{"compound": "monoclinic barium disulfide (BaS2)", "space_group": "#15", "method": "HSE", "computed minimum direct band gap [eV]": 2.63}
{"compound": "monoclinic Ag2Ga2SSe3 (11-1)", "space_group": "#5", "method": "r²SCAN", "E_surf [J m-2]": 0.38}
{"compound": "spinel zinc gallate", "space_group": "#227", "method": "GGA-PBEsol", "shear modulus [GPa]": 82, "E-modulus [GPa]": 215, "observed": "Young's modulus 227 GPa (polycrystal)"}
{"compound": "tetragonal P4SiSnZn2", "space_group": "#82", "method": "Boltzmann equation in r²SCAN", "off-diagonal share of the lattice thermal conductivity at 300 K from r2SCAN Boltzmann transport [%]": 0.28, "ratio of maximum to minimum directional lattice thermal conductivity at 300 K from the Boltzmann transport equation with the r2SCAN functional": 1.12, "lattice thermal conductivity along the least conductive direction at 300 K (BTE, r2SCAN) [W/(m K)]": 25.76, "r2SCAN Boltzmann-equation mean phonon linewidth relative to frequency at 300 K [%]": 0.83, "average lattice thermal conductivity at 300 K (r2SCAN) [W/(m K)]": 27.9}